First-principles data

| Crystal | Space group | System | Method | Remark | Net magnetic moment [μB/atom] | measured |
|---|---|---|---|---|---|---|
| AlGa2Fe6 | C2/m, no. 12 | - | HSEsol | - | 1.78 | - |
| Mn3CoFe2 | P2/m, no. 10 | -1% biaxial strain in the (010) plane | HSE06 hybrid DFT | - | 0.00 | - |
| Fe3Mo | Pmmn, no. 59 | - | GGA-PBEsol | - | 0.23 | - |
| CuS2O7 | P-1, no. 2 | - | GAM | - | 0.10 | - |
| CoRb2F6 | Fm-3m, no. 225 | -1.2% uniaxial strain along [001] | GGA-PBEsol | - | 0.11 | - |
| Mn5In | Cmmm | +2% uniaxial strain along [010] | GGA-PBEsol | - | 0.56 | - |
| Zr2Nd2O7 | C2/m, no. 12 | on the lattice of Gd2Zr2O7 | GGA-PBEsol | - | 0.55 | - |
| MnFe2Co4Pt2 | P3m1 | +2% biaxial strain in the (0001) plane, other dimensions held | r2SCAN meta-GGA | - | 1.93 | - |
| Ni3PdPtFe5 | Amm2, no. 38 | - | r2SCAN meta-GGA | - | 1.75 | - |
| AuUSb2 | P4/nmm, no. 129 | - | HISS | not the ground state | 0.56 | saturation moment per atom = 0.2 μB (1.9 K, spontaneous magnetization) |
| infinite-layer NiLaO2 | - | - | LAK | - | 0.24 | - |
| Co2O3 | Ia-3, no. 206 | on the lattice of Mn2O3 | OFR2 | doubtful: the cell isn't fully relaxed | 0.60 | - |
| TiTaMoCo | Imm2 | - | DFT-LDA | - | 0.00 | - |
| PdPtFe6 | Fm-3m, no. 225 | +1% uniaxial strain along [001] | WC | - | 2.08 | - |
| PdCo2PtGe2 | Amm2 | at 3 GPa | GGA-PBEsol | - | 0.00 | - |
| LaCoGe | P4/nmm | on the lattice of LaCoSi | r2SCAN meta-GGA | - | 0.12 | - |
| Rh2CrCa | P4/mmm, no. 123 | at 12 GPa | DFT-LDA | - | 0.00 | - |
| Al2RhCuCo4 | Cmmm, no. 65 | - | GGA-PBEsol | - | 0.24 | - |
| CrPdSe4 | P2/m, no. 10 | spins alternating (100) planes | mBEEF | - | 0.00 | - |
| BaCrS2 | P4/nmm | spins 90° spiral | WC | - | 0.00 | - |
| Ni7Fe6Pt | P4/mmm, no. 123 | at 6 GPa | r2SCAN meta-GGA | - | 1.57 | - |
| InFe2Hf | P4/mmm, no. 123 | - | LDA (VWN) | - | 0.23 | - |
| Ni9Fe2Ge | P4/mmm, no. 123 | - | r2SCAN meta-GGA | - | 0.96 | - |
| UNCl | P4/nmm | - | GGA-PBEsol | - | 0.67 | - |
| MoMnP2 | P63/mmc, no. 194 | - | DFT-LDA | - | 0.29 | - |
| AlCu4Ni2 | R3m, no. 160 | - | HSE06 hybrid DFT | - | 0.16 | - |
| SnVO4 | I41md, no. 109 | spins parallel | GGA-PBEsol | - | 0.17 | - |
| NiCaO | P42/mmc, no. 131 | on the lattice of CaNiN | r2SCAN meta-GGA | - | 0.00 | - |
| NiGa2S4 | C2/m | -4.5% biaxial strain in the (001) plane | rev-vdW-DF2 | - | 0.00 | - |
| PtCo | Pmma, no. 51 | at 20 GPa | DFT-LDA | - | 1.06 | PtCo (P4/mmm) at ambient pressure: net moment = 1.2 μB/atom |
| NiPdFePt | P2/m, no. 10 | - | HISS | - | 1.21 | - |
| AgNiI4 | C2 | +3% shear strain between [010] and [100] | HSE06 hybrid DFT | - | 0.00 | - |